| formula | symmetry | functional | remark | result | lab value |
|---|---|---|---|---|---|
| TaSe₂ | P6₃mc | r2SCAN+rVV10 | - | mean Bader basin volume V_Bader of Ta 13.4 Å3; mean Bader basin volume V_Bader of Se 26.8 Å3 | - |
| CaAg₂GaF₈ | P2/m | r2SCAN | - | modulus of rigidity (G) 13.5 GPa; Young's modulus 34.9 GPa; Poisson coefficient 0.29; density 4.58 g/cm³; bulk modulus B 17.7 GPa; elastic anisotropy index Aᵁ 9.7 | - |
| AuGeAs | C2 | r2SCAN with spin–orbit coupling | - | spin-splitting energy ΔE (VB) 39 meV; spin-orbit-induced spin splitting in the conduction band 79 meV | - |
| LiCa2Si3 | Pnnm | r2SCAN | - | mean Bader basin volume V_Bader of Li 3.8 Å3; mean Bader basin volume V_Bader of Ca 14.7 Å3; mean Bader basin volume V_Bader of Si 31.9 Å3 | - |
| Au2Ga3Al | P-4m2 | r2SCAN | - | D(EF) with spin-orbit interaction 0.30 per eV per atom | - |
| CoGaGe | P4/nmm | r2SCAN | - | interband contribution to ε2 at 3 eV 16; interband contribution to ε2 at 5 eV 16 | - |
| Li₃NiIn₂O₆ | C2/m | r2SCAN+U | - | hole effective mass along [010] 1.2 m_0; effective hole mass along a direction tilted 14° from the normal to the a–b plane 2.1 m_0 | - |
| Th₃AgC | Cmcm | r2SCAN | - | 400–700 nm absorption cross section per volume of a sphere in water in the small-particle limit 18 μm²/μm³; 700–1350 nm absorption cross section per volume of a sphere in water in the small-particle limit 3.8 μm²/μm³ | - |
| Ag7Zn2GaSn2 | Cmmm | r2SCAN | - | optical reflectivity R at 450 nm 67 %; optical reflectivity R at 550 nm 76 %; optical reflectivity R at 633 nm 79 %; optical reflectivity R at 650 nm 79 % | - |
| Na3Ag5Br8 | R-3m | r2SCAN+rVV10 shifted to the HSE06 gap | - | zero-frequency electronic refractive index 2.00; ε∞ 4.02; refractive index at 589 nm 2.06; long-wavelength birefringence 0.008; birefringence at 589 nm 0.009; energy at which direct absorption first reaches 1 per micrometre 4.23 eV | - |
| Ti₄Mn₃Co | P4/mmm | r2SCAN | - | real permittivity ε′ at 633 nm 7.8; ε2 at 633 nm 23 | - |
| CrV₄S₈ | P6₃/mmc | r2SCAN | - | nearest-neighbour V–S distance 2.32 angstrom; nearest-neighbour Cr–S distance 2.39 angstrom | - |
| ScPt₂B | P6₂22 | r2SCAN | - | 400–700 nm absorption cross section per volume of a sphere in water in the small-particle limit 12 μm²/μm³; 700–1350 nm absorption cross section per volume of a sphere in water in the small-particle limit 4.4 μm²/μm³ | - |
| Rb₇K₅O₆ | Amm2 | r2SCAN+rVV10 | - | energy above the convex hull 87 meV per atom; E_coh per atom 2.61 eV atom⁻¹; density 3.08 g/cm³ | - |
| TbNbO4 | C2/c | r2SCAN | - | average volume per atom 12 Å3/atom | volume = 12.99 Å³/atom (296 K, diffraction) |
| Hf₃SnC₂ MAX phase | - | r2SCAN | - | interband contribution to ε2 at 3 eV 13; interband contribution to ε2 at 5 eV 9.3 | - |
| SrIr₂B₂ | Fddd | r2SCAN | - | intraband plasma frequency 2.34 eV; root-mean-square Fermi velocity 4.42 ×10⁵ m/s; ρ0 × λ 41.8 ×10⁻¹⁶ Ω m²; ωp,min 1.85 eV; maximum plasma frequency 2.77 eV; electrical resistivity times electron mean free path (ρ·λ) for transport along the best axis 28.6 ×10⁻¹⁶ Ω m² | - |
| LaFe2Ga2B | P4/mmm | r2SCAN | - | Vzz at the La nucleus -9.60 ×10²¹ V/m²; La-site field-gradient asymmetry parameter 0.17; magnitude of the La quadrupole coupling constant 47.8 MHz; highest NQR transition frequency for La 10.2 MHz; Vzz at the Fe nucleus -5.46 ×10²¹ V/m²; Fe-site field-gradient asymmetry parameter 0.14 | - |
| K4CeHo3O8 | R-3m | HSE06 | 4f moments left out | magnitude of the largest Ce magnetic moment within atomic spheres 0.92 Bohr magnetons | - |
| LuCu2 | Imma | r2SCAN | - | intraband plasma frequency 4.95 eV; root-mean-square Fermi velocity 5.51 ×10⁵ m/s; ρ0 × λ 11.9 ×10⁻¹⁶ Ω m²; ωp,min 4.16 eV; maximum plasma frequency 6.06 eV; electrical resistivity times electron mean free path (ρ·λ) for transport along the best axis 8.43 ×10⁻¹⁶ Ω m² | - |
| Mn6RuIr | P4/m | r2SCAN | - | ΔHf -0.3 eV atom⁻¹ | - |
| TaCoAl | Cmcm | r2SCAN | - | D(EF) with spin-orbit interaction 0.41 per eV per atom; E_coh with spin-orbit coupling 5.57 eV atom⁻¹ | - |
| La6NiAu2N | P21/c | r2SCAN | - | La 5d orbital occupancy per atom 2.1; centroid of the occupied La 5d PDOS (EF = 0) -1.72 eV; La 4f orbital occupancy per atom 0.2; centroid of the occupied La 4f PDOS (EF = 0) -1.81 eV; Ni 3d orbital occupancy per atom 8.9; centroid of the occupied Ni 3d PDOS (EF = 0) -2.19 eV | - |
| Pd₂Te₃ | R3̄ | r2SCAN | - | modulus of rigidity (G) 21.0 GPa; Young's modulus 56.2 GPa; Poisson coefficient 0.34; density 8.06 g/cm³; bulk modulus B 54.8 GPa; elastic anisotropy index Aᵁ 0.65 | - |
| Rh2Ir | P-3m1 | r2SCAN | - | lightness (L*) 92; CIELAB red-green coordinate a* -1; b* coordinate in CIELAB colour space 3; chroma in the CIE L*a*b* colour space 3 | - |
| Y4AuC2Bi | P-6m2 | r2SCAN | - | magnetisation μ0M 0.051 T; spin polarization at EF 18 % | - |
| KMn₂Cr₃Te₈ | C2/m | r2SCAN+rVV10 | - | magnetisation μ0M 0.53 T; spin polarization at EF 77 % | - |
| LaAuBi₂ | P4/nmm | r2SCAN+rVV10 | - | La 5d partial density of states at the Fermi level per eV per La atom 0.25; La 4f partial density of states at the Fermi level per eV per La atom 0.13; Au 5d partial density of states at the Fermi level per eV per Au atom 0.061; Bi 6s partial density of states at the Fermi level per eV per Bi atom 0.024; Bi 6p partial density of states at the Fermi level per eV per Bi atom 0.43 | - |
| VMo₃P₂ | Immm | r2SCAN | - | Vzz at the V nucleus -2.86 ×10²¹ V/m²; V-site field-gradient asymmetry parameter 0.24; magnitude of the V quadrupole coupling constant 3.59 MHz; highest NQR transition frequency for V 0.766 MHz; Vzz at the P nucleus 2.84 ×10²¹ V/m²; P-site field-gradient asymmetry parameter 0.98 | - |
| Zr₄PdAu | P4/mmm | r2SCAN | - | average volume per atom 21 Å3/atom | - |
| TaCoRh | P6₃/mmc | r2SCAN | - | abs(m_spin) on Co (SOC) 0.90 Bohr magnetons | - |
| CuMoO₄-III | - | r2SCAN | - | stiffness matrix element C45 5.9 GPa; stiffness matrix element C46 -0.5 GPa; stiffness matrix element C56 -6.7 GPa | - |